Computed values

With r2SCAN meta-GGA, we obtain for Mg2Ag3Sn2 [Immm] an atomic volume of 21 Å³/atom.
With r2SCAN meta-GGA, we obtain for NpO$_6$PtSr [P$\bar{3}$1c, No. 163] an atomic volume of 15 Å³/atom.
Calculations on AgIrO$_6$Pt [P$\bar{3}$1c, No. 163] with r2SCAN meta-GGA yield an atomic volume of 12 Å³/atom.
Calculations on F$_6$H$_3$OSb [I2$_1$3, No. 199] with r²SCAN+rVV10 yield an atomic volume of 11 Å³/atom. When it is measured, the volume is 11.78 Å³/atom (diffraction).
With r2SCAN meta-GGA, we obtain for Sr3Pt4In7 [C2/m] an atomic volume of 24 Å³/atom.
Calculations on Ba$_4$Pd [P2/m, No. 10] with r²SCAN+rVV10 yield an atomic volume of 53 Å³/atom.
With r2SCAN meta-GGA, we obtain for F$_5$Na$_2$Sc [Cmcm, No. 63] an atomic volume of 16 Å³/atom.
Calculations on PdRh$_2$Se$_4$ [C2/m, No. 12] with r2SCAN meta-GGA yield an atomic volume of 19 Å³/atom.
Calculations on BaGaPt$_2$Si [P4/nmm, No. 129] with r2SCAN meta-GGA yield an atomic volume of 20 Å³/atom.
Calculations on Ni$_2$S$_4$Tl$_2$U [C2/m, No. 12] with r2SCAN meta-GGA yield an atomic volume of 22 Å³/atom.
Calculations on NiRh6Ga [C2/m] with r2SCAN meta-GGA yield an atomic volume of 13 Å³/atom.
Calculations on MgNiTi [P4/nmm, No. 129] with r2SCAN meta-GGA yield an atomic volume of 16 Å³/atom.
With r²SCAN+rVV10, we obtain for GdDyCCl2 [P3m1] an atomic volume of 22 Å³/atom.
Calculations on CuGa$_3$Sr$_2$Zn$_4$ [P$\bar{4}$m2, No. 115] with r2SCAN meta-GGA yield an atomic volume of 20 Å³/atom.
With r2SCAN meta-GGA, we obtain for GaNiPt$_2$ [P4/mmm, No. 123] an atomic volume of 14 Å³/atom.
Calculations on Au$_3$Ba [Pmmm, No. 47] with r2SCAN meta-GGA yield an atomic volume of 28 Å³/atom.